Calculated properties

Ge1 I3 Tl1 (#63), neutral vacant iodine site (Va<sub>I</sub>) (site 2 of 2), simulation box of 30 atoms by DFT-r2SCAN -> mean outward shift of the defect site's first shell of neighbours 0.174 Å, largest shift of a host atom 0.290 Å
hexagonal gallium monophosphide, (11-20)-oriented surface, film thickness 7.7 Å by HSE06@PBE -> computed band gap 2.43 eV; vs experimental value: GaP (P63mc): band gap 2.19 eV (nanostructure, film, 10 K, photoluminescence excitation)
As1 Fe1 Sb1 (#31) by DFT (LDA) (remark: doubtful) -> density of states within about 0.2 eV of the Fermi level 0.334 states/eV per atom
monoclinic Nb<sub>6</sub>C<sub>5</sub> by DFT-PBEsol -> shortest distance between two atoms 2.101 Å
CdZn2SeTe2 (P3m1), (11-20) surface, 8.5 Å film by DFT-PBEsol -> electron affinity 3.79 eV
Ba3 Nb2 O9 Zr1 (#164) by DFT-PBE -> density of states within about 0.4 eV of the Fermi level 0.225 states/eV per atom
Al1 N2 Y1 (#156), (11-20)-oriented surface, film thickness 3.4 Å by DFT-PBEsol -> mean distance to the nearest neighbour 1.913 Å, distance between the film's outermost nuclei 2.070 Å, shortest distance between two atoms 1.790 Å
Cl4 I2 Li3 Na3 (#10), (110)-oriented surface, film thickness 3.5 Å by DFT-PBE (remark: doubtful: it includes the strain energy of another functional's geometry) -> surface energy 0.32 J/m2
Hf1 Ti2 (#12) by BLYP (remark: doubtful: it includes the strain energy of another functional's geometry) -> formation energy 0.13 eV/atom
ordered Ba<sub>0.75</sub>Sr<sub>0.25</sub> (#225) by PET-OMAD-S (machine-learned potential) -> formation energy 0.00 eV/atom
Mo4SeTe7 (Pm) by DFT-r2SCAN -> computed widest gap near the Fermi level 0.786 eV, computed gap between filled and empty levels 0.786 eV
S4 Se2 Zr3 (#2) by PBE+D3(BJ) -> computed band gap 0.39 eV
Cd1 Mg1 O3 Zn1 (#8) by DFT (LDA) -> mean electron effective mass 0.18 m_e
zincblende indium monoantimonide, (110)-oriented surface, film thickness 9.2 Å by DFT-PBEsol -> ionization energy 4.58 eV; vs experimental value: ionisation energy 4.77 eV (single crystal, (110) face, 300 K, p-type, 5e14 cm-3, photoelectric emission)
B1 C2 Nb1 V2 (#156) by DFT-r2SCAN -> volume 10.0 Å³/atom
B1 calcium monoselenide, arsenic-on-selenium substitution (As<sub>Se</sub>), 1 in every 16 substituted by DFT-PBEsol (remark: doubtful: the moment doesn't fit the electron count, so bands are partly filled on this k-mesh) -> net spin moment of the cell 0.775 μB, largest spin moment on one atom 0.198 μB
Cr1 Na1 Se2 (#166) by r2SCAN+rVV10 -> largest spin moment on one atom 3.135 μB; vs experimental value: ordered moment 2.36 μB (for Cr, powder neutron diffraction)
PtAu (P-6m2), (11-20) surface, 5.6 Å film by DFT-PBEsol -> work function 5.31 eV
zinc-blende AlP (F-43m) by DFT-PBEsol -> longitudinal speed of sound in a polycrystal 7.929 km/s, transverse speed of sound in a polycrystal 4.410 km/s, elastic Debye temperature 534.5 K; vs experimental value: Debye temperature 687 K (300 K)
NiAs-type MoN (P63/mmc), (10-10) surface, 10.0 Å film by PET-MAD-S 1.6 (machine-learned potential) -> surface energy 1.58 J/m2
sodium lanthanum oxide (NaLaO<sub>2</sub>) (#141), (110)-oriented surface, film thickness 6.8 Å by PBE+rVV10L -> electron affinity 1.86 eV
Ir1 Ru1 Si4 (#166), (11-20)-oriented surface, film thickness 3.8 Å by DFT (LDA) -> density of states within about 0.2 eV of the Fermi level 0.418 states/eV per atom
rock-salt YN (Fm-3m), (001) surface, 9.8 Å film by WC (remark: doubtful: it includes the strain energy of another functional's geometry) -> surface energy 1.22 J/m2
tetradymite-type Bi<sub>2</sub>Se<sub>2</sub>Te by r2SCAN+D3(BJ) -> volume 30.8 Å³/atom; vs experimental value: volume 29.43 Å³/atom (diffraction)